{"formula": "InBr2", "sg": "I-4", "xc": "DFT-r2SCAN", "mean atomic volume [Å³/atom]": 38}
{"formula": "LiCo2FeS4", "sg": "C2", "xc": "r2SCANh", "mean atomic volume [Å³/atom]": 19}
{"formula": "Cs3V7O16", "sg": "R3m", "xc": "r2SCAN+U", "mean atomic volume [Å³/atom]": 19}
{"formula": "SrCoO3", "sg": "P63/mmc", "xc": "DFT-r2SCAN", "mean atomic volume [Å³/atom]": 12, "observed": "SrCoO3 (Pm-3m): volume 11.23 Å³/atom (diffraction)"}
{"formula": "PbSe (lead selenide)", "sg": "P63/mmc", "xc": "r2SCAN+rVV10", "mean atomic volume [Å³/atom]": 29, "observed": "PbSe (Fm-3m): volume 28.67 Å³/atom (298 K, diffraction)"}
{"formula": "Bi2CuO2Br3", "sg": "P-4", "xc": "vdW-DF3-opt2", "mean atomic volume [Å³/atom]": 22}
{"formula": "Lu3AlO6", "sg": "P21/c", "xc": "DFT-PBE", "mean atomic volume [Å³/atom]": 12}
{"formula": "Cs2KAg2Cl5", "sg": "Immm", "xc": "DFT-HSE06", "mean atomic volume [Å³/atom]": 33}
{"formula": "LiBa2AuP2", "sg": "P-6m2", "xc": "r2SCAN+rVV10", "mean atomic volume [Å³/atom]": 25}
{"formula": "Ba2MgCd3Bi4", "sg": "P4/nmm", "xc": "r2SCAN+rVV10", "mean atomic volume [Å³/atom]": 32}
{"formula": "LaNi5H6", "sg": "P3m1", "xc": "DFT-r2SCAN", "mean atomic volume [Å³/atom]": 9}
{"formula": "NbZn", "sg": "P4/mmm", "xc": "DFT-r2SCAN", "mean atomic volume [Å³/atom]": 16}
{"formula": "CuMg2NiO4", "sg": "P2/m", "xc": "r2SCAN+U", "mean atomic volume [Å³/atom]": 9}
{"formula": "Ca2Bi2TeCl5", "sg": "R3m", "xc": "r2SCAN+rVV10", "mean atomic volume [Å³/atom]": 30}
{"formula": "MoCrBH", "sg": "P4/mbm", "case": "without spin polarization", "xc": "DFT-r2SCAN", "mean atomic volume [Å³/atom]": 9}
{"formula": "Y2AgGa3", "sg": "P3m1", "xc": "DFT-r2SCAN", "mean atomic volume [Å³/atom]": 21}
{"formula": "U3P2Te2", "sg": "I213", "xc": "DFT-PBE", "mean atomic volume [Å³/atom]": 24}
{"formula": "K2Zr(PO4)2", "sg": "P-3", "xc": "r2SCAN+rVV10", "mean atomic volume [Å³/atom]": 16}
{"formula": "Hf2CuGaSb2", "sg": "P-4m2", "xc": "DFT-r2SCAN", "mean atomic volume [Å³/atom]": 21}
{"formula": "Ca2Au2O5", "sg": "P42/m", "xc": "DFT-PBE", "mean atomic volume [Å³/atom]": 14}
{"formula": "KZr2Ge2Te2", "sg": "I4/mmm", "xc": "DFT-r2SCAN", "mean atomic volume [Å³/atom]": 25}
{"formula": "AgF4", "sg": "Cmce", "xc": "DFT-PBE", "mean atomic volume [Å³/atom]": 17}
{"formula": "AcCrReO6", "sg": "F-43m", "xc": "DFT-r2SCAN", "mean atomic volume [Å³/atom]": 13}
{"formula": "CsKBe2V2O8", "sg": "P-3m1", "xc": "r2SCAN+rVV10", "mean atomic volume [Å³/atom]": 15}